First-principles data

Formula  Symmetry  System  Theory  Result  expt.
Sc₂O₃  Pbcn  -  MACE-MPA-0 (machine-learned potential)  bulk modulus 171 GPa  Sc2O3 (Ia-3): bulk modulus = 189 GPa (powder, equation of state)
Al3GaO6  R32  R32 order with 39% unlike pairs  DFT-PBE  configurational energy (R3 ordering taken as zero) 7.555 meV/atom  -
InGa₆YN₈  P4̄2m  -  DFT-PBE  hole effective mass (harmonic mean over directions) 1.372 mₑ  -
Cs₂NaInCl₆  P4/mmm  at 8 GPa  DFT (LDA)  average electron effective mass 0.43 mₑ  -
GaAl₃P₃As  Cm  -1% biaxial strain in the (001) plane  GLLB-SC  average electron effective mass 0.35 mₑ  -
Ga2AlAs3  Cm  -  GFN1-xTB (tight binding)  mean atomic volume 23.2 A^3/atom  -
Fe₃C  Pnma  -0.75% biaxial strain in the (100) plane  DFT-PBEsol  spin polarization near the Fermi level -7.95 %; highest spin magnetic moment among all atomic sites 1.788 μ_B; energy difference ΔE with respect to the unstrained lattice 1.444 meV/atom  -
lonsdaleite (C)  -  -0.8% biaxial strain in the (0001) plane  DFT-PBE  mean atomic volume 5.6 A^3/atom  unstrained C (P63/mmc): volume = 5.66 Å³/atom (diffraction)
NaSbSeTe  R3m  -  DFT-PBE  mass density 4.972 g/cm3; average nearest-neighbor distance ⟨dNN⟩ 2.996 angstrom; length of lattice vector a 4.286 angstrom; unit-cell edge length c 22.13 angstrom; average nearest-neighbor distance at the 6-coordinate Sb site 3.006 angstrom  -
gamma-P₃N₅  -  -  revTPSS  average electron effective mass 0.80 mₑ  -
ordered Hf₀.₅Ti₀.₅O₂  I4̄m2  -0.8% biaxial strain in the (001) plane  MACE-MPA-0 (machine-learned potential)  energy difference ΔE with respect to the unstrained lattice 1.409 meV/atom; average in-plane stress (σxx + σyy)/2 (tensile > 0) -2.177 GPa  -
B6N5As  Cm  -  PET-MAD-S 1.6 (machine-learned potential)  mean atomic volume 7.0 A^3/atom  -